First-principles data

Formula  Space group  System  expt.  Method  Remark  Result
titanium orthosilicate  P-6m2, No. 187  -  -  SevenNet-l3i5+D3(BJ) (machine-learned potential)  without LO-TO splitting  top zone-centre optical mode 1143 cm-1
chalcopyrite copper gallium diselenide  -  under biaxial strain of +1.6% in the (001) plane  unstrained CuGaSe2 (chalcopyrite, I-42d): band gap = 1.68 eV (300 K)  PBEsol  doubtful: the gap is so narrow that the bands may be crossed or inverted  computed smallest direct gap 0.062 eV
KP₂BiSe₆  P2₁, No. 4  -  -  PET-OMat-S (machine-learned potential)  -  formation energy -0.40 eV atom⁻¹
Nb2C  P-3m1  -0.5% biaxial strain in the (0001) plane  -  r²SCAN  without LO-TO splitting  top zone-centre optical mode 621 cm-1
MoWTe₄  P-6m2, No. 187  -  -  r²SCAN+rVV10  -  lowest optical phonon frequency at Γ (imaginary shown as negative) 22.39 cm-1
Bi₂ScYO₆  R3, No. 146  -  -  mBJ  -  harmonic average of the effective mass of holes over crystal directions 0.840 m0
PdZrSi₂  Pmn2₁, No. 31  using the ZrNiSi₂ cell parameters  -  r²SCAN+rVV10  -  average DOS within approximately ±0.2 eV of the Fermi level 0.231 states/eV per atom
Ga₂InNAs₂  P3m1, No. 156  -  -  PET-OMAD-S (machine-learned potential)  -  volume per atom 20.4 Å3/atom
PbSi₃C₂Ge₂  Pm, No. 6  -  -  r²SCAN  -  average DOS within approximately ±0.2 eV of the Fermi level 0.273 states/eV per atom
NiCoSi₂  Pmc2₁, No. 26  under 9 GPa  -  GFN1-xTB (tight binding)  -  volume per atom 12.2 Å3/atom
zinc-blende GaSb  F-43m  -  -  PET-MAD-S 1.6 (machine-learned potential)  -  volume per atom 28.9 Å3/atom
WTiSi₄  Amm2, No. 38  -  -  PET-MAD-S 1.6 (machine-learned potential)  -  formation energy -0.24 eV atom⁻¹
cubic lead hafnate  Pm-3m, No. 221  -  -  PBE  doubtful  harmonic average of the effective mass of holes over crystal directions 1.680 m0
hexagonal zinc telluride  P6₃mc, No. 186  -  volume = 27.59 Å³/atom (diffraction)  PBEsol  -  volume per atom 28.0 Å3/atom
Hf₄CN₃  Cmmm, No. 65  uniaxial strain ∥ [100]: -1.5%  -  PET-MAD-S 1.6 (machine-learned potential)  -  volume per atom 11.8 Å3/atom
CoMnSb₂As₂  Pm, No. 6  -  -  MACE-MPA-0 (machine-learned potential)  without LO-TO splitting  top zone-centre optical mode 254 cm-1
Ga₂CrO₄  Fd-3m, No. 227  -  -  PET-OMat-S (machine-learned potential)  not the ground state  lowest optical phonon frequency at Γ (imaginary shown as negative) 125.6 cm-1
Na₂K₂OI₂  I4/mmm, No. 139  strained +5.4% in shear between [100] and [001]  -  PBEsol  -  strain energy per atom 1.426 meV/atom; shear stress 0.282 GPa
VYO₃  Pm-3m, No. 221  -  -  PET-OMat-S (machine-learned potential)  -  lowest optical phonon frequency at Γ (imaginary shown as negative) -174.0 cm-1
orthorhombic perovskite barium titanate  -  uniaxial strain ∥ [100]: +3%  unstrained BaTiO3 (phase not stated): electron mass = 10 m_e (smallest effective mass, slightly oxygen-deficient)  LDA  -  conduction-band effective mass 0.82 m0
CoRu₇  Amm2, No. 38  uniaxial strain ∥ [001]: +1%, transverse dimensions constant  -  GFN1-xTB (tight binding)  -  strain energy per atom 1.660 meV/atom; uniaxial stress (tension positive) 3.577 GPa
ZrHf₃Se₈  P2/m, No. 10  under biaxial strain of -0.75% in the (100) plane  -  PBE+D3(BJ)  -  volume per atom 24.0 Å3/atom
WTi₂  Cmmm, No. 65  -  -  PBEsol  -  formation energy 0.03 eV atom⁻¹
TiHf₂N₃  C2/m, No. 12  -  -  PBEsol  -  lattice constant a 13.62 Å; lattice constant b 3.124 Å; c lattice constant 6.233 Å; crystallographic density Dx 11.51 g/cc; average nearest-neighbor distance 2.168 Å; angle between the a and c axes of the conventional cell 103.4 degrees
tetragonal platinum(II) sulfide  -  under biaxial strain of -3% in the (100) plane  unstrained PtS (P42/mmc): optical gap = 0.8 eV (300 K, direct)  PBEsol  -  computed smallest direct gap 0.479 eV
germanium selenide  -  free-standing 2D crystal, under an in-plane biaxial strain of +3.2%  -  PBEsol  -  computed smallest direct gap 1.147 eV
SnCdCu₂O₄  P-3m1, No. 164  strained +2.4% in shear between [1-100] and [11-20]  -  MACE-MPA-0 (machine-learned potential)  -  strain energy per atom 0.964 meV/atom; shear stress 0.859 GPa
AlGaN2  P3m1  -  -  LDA  -  harmonic average of the effective mass of holes over crystal directions 0.657 m0
Ge₂Y₂Te₅  P-3m1, No. 164  -  -  PBEsol  -  harmonic average of the effective mass of holes over crystal directions 1.122 m0
CoMg₃Ge₂O₈  P2₁/c, No. 14  -  -  PBE+U  -  lattice constant a 4.978 Å; lattice constant b 10.45 Å; c lattice constant 7.843 Å; angle between the a and c axes of the conventional cell 129.2 degrees
iridium diselenide  P-3m1, No. 164  under biaxial strain of +1.2% in the (0001) plane  -  LDA  -  DOS at EF 0.612 states/eV per atom; average Fermi velocity 4.331 10⁵ m/s; strain energy per atom 3.592 meV/atom; average in-plane stress (tensile positive) 2.615 GPa
Al₄NiCo₂Mn  Cmmm, No. 65  -  -  PBEsol  -  lattice constant a 5.663 Å; lattice constant b 11.44 Å; c lattice constant 5.775 Å; crystallographic density Dx 6.029 g/cc; average nearest-neighbor distance 2.467 Å